Calculated properties

Q: What does PET-OMat-S (machine-learned potential) give for the orthorhombic lead tin sulfide PbSnS2 (010) surface (Amm2) (slab thickness = 8.2 Å)?
A: The surface energy per unit area is 0.2 J m-2.

Task: estimate the HSE06@PBE result for the (010) surface of NaNO2 (Imm2) (5.4 Å film).
Answer: theoretical minimum direct band gap 4.472 eV
Experiment gives bulk NaNO2 (Imm2) an optical gap of 3.22 eV (77 K, optical absorption onset).

Task: estimate the GGA-PBEsol result for the hexagonal lanthanum nickel tin hydride LaNiSnH2 (11-20) surface (P63/mmc) (slab thickness = 8.9 Å) (remark: doubtful: it includes the strain energy of another functional's geometry).
Answer: surface energy per unit area 1.3 J m-2

Q: What does LDA give for an ultrathin sheet of rhombohedral Cd1 S1 Se1 Sn1 (R3m) (2L) (remark: doubtful)?
A: The CBM depth below vacuum is 4.6 eV.